WMoS2Se2 in Pm by PBE+D3(BJ) -> enthalpy of formation -0.80 eV per atom
MgGeN2 in Ima2 by PET-OMat-S (machine-learned potential) -> enthalpy of formation -0.27 eV per atom
Bi2O2Se in I4/mmm by DFT (PBEsol) -> enthalpy of formation -1.05 eV per atom [observed: formation enthalpy = -438 kJ/mol (give or take 0.035, at 298 K, from decomposition pressures)]
Au3Cu3Sn2 in Amm2 by PET-OMat-S (machine-learned potential) -> enthalpy of formation -0.02 eV per atom
GaAl5As6 in P3m1 by PBE+D3(BJ) (remark: doubtful: it includes the strain energy of another functional's geometry) -> enthalpy of formation -0.39 eV per atom
ScTaCd2As2 in F222 by DFT-LDA -> enthalpy of formation -0.15 eV per atom
TiAgCoAl in P4mm by MACE-MPA-0 (machine-learned potential) -> enthalpy of formation -0.29 eV per atom
RuNbO4 in Cmmm by DFT (PBE) -> enthalpy of formation -1.81 eV per atom
Al3AsBi2 in P3m1 by PET-OMat-S (machine-learned potential) -> enthalpy of formation -0.03 eV per atom
Pt4GePb in P-6m2 by PET-MAD-S 1.6 (machine-learned potential) -> enthalpy of formation -0.08 eV per atom
PdCu3InBi in P-6m2 by DFT (r2SCAN) -> enthalpy of formation 0.09 eV per atom
PtCu2 in P-3m1 by vdW-DF-cx -> enthalpy of formation -0.09 eV per atom
SnMoTe4 in P3m1 by rev-vdW-DF2 -> enthalpy of formation 0.01 eV per atom
Mn2Ag5O6 in P-31m by PBE+U -> enthalpy of formation -0.99 eV per atom
BiSb (bismuth antimonide) in Fm-3m by AM05 -> enthalpy of formation 0.03 eV per atom
TiWMoAl in F-43m by SevenNet-l3i5 (machine-learned potential) -> enthalpy of formation -0.23 eV per atom
BiSb3Se4Te2 in R3m by PET-OMAD-S+D3(BJ) (machine-learned potential) -> enthalpy of formation -0.25 eV per atom
L12 Ni3Au by DFT-LDA -> enthalpy of formation 0.08 eV per atom
WSTe in R3m by LDA+SOC (remark: doubtful: it includes the strain energy of another functional's geometry) -> enthalpy of formation -0.47 eV per atom
FeCl3 (ferric chloride) in P6_3/mcm by DFT (r2SCAN) (remark: doubtful: it includes the strain energy of another functional's geometry) -> enthalpy of formation -0.85 eV per atom [observed: FeCl3 (molysite, R-3): formation enthalpy = -95.8 kcal/mol]
Cd3S2Se in P3m1 by DFT (PBE) (remark: doubtful: it includes the strain energy of another functional's geometry) -> enthalpy of formation -0.63 eV per atom
Ru5Cu2Al3 in P2/m by PW91 -> enthalpy of formation -0.20 eV per atom
GeSiC2 in I-42d by PBE+D3(BJ) -> enthalpy of formation 0.01 eV per atom
NiCoB2 in I-4m2 by PET-OMat-S (machine-learned potential) -> enthalpy of formation -0.29 eV per atom
NiCdGe8 in C222 by DFT-LDA (remark: doubtful: it includes the strain energy of another functional's geometry) -> enthalpy of formation 0.11 eV per atom
trirutile-type magnesium tantalate by SevenNet-l3i5 (machine-learned potential) -> enthalpy of formation -2.86 eV per atom
Li2NiAs2 in Cmcm by MACE-MPA-0 (machine-learned potential) -> enthalpy of formation -0.43 eV per atom
InSb3Te6 in R3m by PET-MAD-S 1.6 (machine-learned potential) (remark: doubtful: it includes the strain energy of another functional's geometry) -> enthalpy of formation -0.20 eV per atom
PbWS3Se in P3m1 by DFT-LDA (remark: doubtful: it includes the strain energy of another functional's geometry) -> enthalpy of formation -0.19 eV per atom
CoMn3Te4 in P-3m1 by PET-OMat-S (machine-learned potential) (remark: not the ground state) -> enthalpy of formation -0.11 eV per atom
Sc2YAl3N6 in C2/m by LAK (remark: doubtful: it includes the strain energy of another functional's geometry) -> enthalpy of formation -1.35 eV per atom
LiAsSe2 in P4/mmm by PBE+D2 -> enthalpy of formation -0.56 eV per atom